First-principles data

GaInP2 [R3m], on the lattice of InGaAs2 | r²SCAN | elastic tensor component C33 112.2 GPa | elastic tensor component C44 35.04 GPa | Hill-averaged Poisson ratio 0.163 | polycrystalline P-wave velocity 4.861 km s⁻¹ | transverse elastic wave velocity in the polycrystal 3.085 km s⁻¹ | Debye characteristic temperature from elastic data 342.6 K
SrCu2S2 [I4/mmm], on the lattice of BaCu2S2 | GGA-PBEsol | elastic tensor component C33 110.3 GPa | elastic tensor component C44 7.10 GPa | Hill-averaged Poisson ratio 0.358
ZnMgO2 [P-6m2] | GGA-PBE | elastic tensor component C33 240.9 GPa | elastic tensor component C44 90.34 GPa | Hill-averaged Poisson ratio 0.338 | polycrystalline P-wave velocity 6.901 km s⁻¹ | transverse elastic wave velocity in the polycrystal 3.411 km s⁻¹ | Debye characteristic temperature from elastic data 502.7 K
CsKMgTe2 [P-4m2] | GGA-PBEsol | elastic tensor component C33 36.10 GPa | elastic tensor component C44 5.15 GPa | Hill-averaged Poisson ratio 0.350 | polycrystalline P-wave velocity 2.827 km s⁻¹ | transverse elastic wave velocity in the polycrystal 1.357 km s⁻¹ | Debye characteristic temperature from elastic data 132.0 K
MoWO2S2 [P-6m2] | vdW-DF2 | elastic tensor component C33 59.05 GPa | elastic tensor component C44 3.57 GPa
SnTiS4 [P3m1] | PBE+D3(BJ) | elastic tensor component C33 39.87 GPa | elastic tensor component C44 8.13 GPa | Hill-averaged Poisson ratio 0.257
GaCu2ScO4 [P-3m1] | GGA-PBE | elastic tensor component C33 395.6 GPa | elastic tensor component C44 24.07 GPa
r-BN [R3m] | DFT-LDA | elastic tensor component C33 30.14 GPa | elastic tensor component C44 6.49 GPa | Hill-averaged Poisson ratio 0.220; vs measured: BN (F-43m): Poisson's ratio = 0.12 (single crystal, dense-aggregate value from single-crystal elastic constants)
hexagonal tungsten carbide [P-6m2] | GGA-PBEsol | elastic tensor component C33 984.9 GPa | elastic tensor component C44 321.2 GPa | Hill-averaged Poisson ratio 0.208 | polycrystalline P-wave velocity 7.134 km s⁻¹ | transverse elastic wave velocity in the polycrystal 4.331 km s⁻¹ | Debye characteristic temperature from elastic data 655.1 K; vs measured: C33 = 972 GPa (single crystal), C44 = 328 GPa (single crystal), Poisson's ratio = 0.23 (α-WC), longitudinal speed of sound = 6.89 km/s (ultrasonic), transverse speed of sound = 4.3 km/s (ceramic, hot-pressed, 2.8 wt% W2C, about 1% porosity), Debye temperature = 621 K (calorimetric, per gram-atom basis, average or preferred value, low-temperature heat capacity)
In3PSb2 [P3m1] | GGA-PBE | elastic tensor component C33 80.94 GPa | elastic tensor component C44 19.20 GPa
chalcopyrite cadmium tin phosphide | GGA-PBEsol | elastic tensor component C33 89.73 GPa | elastic tensor component C44 41.05 GPa | Hill-averaged Poisson ratio 0.299 | polycrystalline P-wave velocity 4.661 km s⁻¹ | transverse elastic wave velocity in the polycrystal 2.495 km s⁻¹ | Debye characteristic temperature from elastic data 283.4 K; vs measured: Debye temperature = 264 K (chalcopyrite)
AlGaN2 [R3m] | GGA-PBEsol | elastic tensor component C33 419.2 GPa | elastic tensor component C44 44.38 GPa
InScN2 [P4/mmm] | GGA-PBE | elastic tensor component C33 260.2 GPa | elastic tensor component C44 124.6 GPa
Zn2STe [P3m1] | GGA-PBE | elastic tensor component C33 95.76 GPa | elastic tensor component C44 16.82 GPa | Hill-averaged Poisson ratio 0.305 | polycrystalline P-wave velocity 3.942 km s⁻¹ | transverse elastic wave velocity in the polycrystal 2.087 km s⁻¹ | Debye characteristic temperature from elastic data 236.4 K
wurtzite gallium(III) nitride [P6_3mc] | GGA-PBE | elastic tensor component C33 354.2 GPa | elastic tensor component C44 89.33 GPa | Hill-averaged Poisson ratio 0.245 | empirical Vickers hardness estimate 15.78 GPa | polycrystalline P-wave velocity 7.241 km s⁻¹ | transverse elastic wave velocity in the polycrystal 4.205 km s⁻¹; vs measured: C33 = 393.8 GPa (wurtzite, 0 K, through-thickness acoustic resonance), C44 = 105 GPa (wurtzite), Poisson's ratio = 0.183 (298 K), Knoop hardness = 10.8 GPa (wurtzite, 300 K), longitudinal speed of sound = 7.799 km/s (single crystal, average of measured single-crystal elastic constants), transverse speed of sound = 4.444 km/s (single crystal, average of measured single-crystal elastic constants)
Ca2SrF6 [I4/mmm] | GGA-PBE | elastic tensor component C33 142.2 GPa | elastic tensor component C44 26.32 GPa | Hill-averaged Poisson ratio 0.296 | polycrystalline P-wave velocity 5.816 km s⁻¹ | transverse elastic wave velocity in the polycrystal 3.131 km s⁻¹ | Debye characteristic temperature from elastic data 423.2 K